Calculated properties

## RbBa2Nb3O10 (space group Cmcm)
DFT-r2SCAN results
average volume per atom: 15.5 Å³ per atom

## LiPdH3 (space group No. 221)
DFT-r2SCAN results
average volume per atom: 8.4 Å³ per atom

## Cs2Zn2AsP (space group No. 187)
r²SCAN+rVV10 results
average volume per atom: 28.9 Å³ per atom

## Ba3Cd2Sb4 (space group No. 12)
r²SCAN+rVV10 results
average volume per atom: 34.8 Å³ per atom
measured: volume 34.31 Å³/atom (120 K, diffraction)

## AuBr2Cl (space group No. 58)
r²SCAN+rVV10 results
average volume per atom: 30.4 Å³ per atom

## ThSnI6 (space group No. 163)
r²SCAN+rVV10 results
average volume per atom: 43.4 Å³ per atom

## RbBiCl3F (space group Pmma)
r²SCAN+rVV10 results
average volume per atom: 27.5 Å³ per atom

## KNO (space group No. 15)
DFT-r2SCAN results
average volume per atom: 15.8 Å³ per atom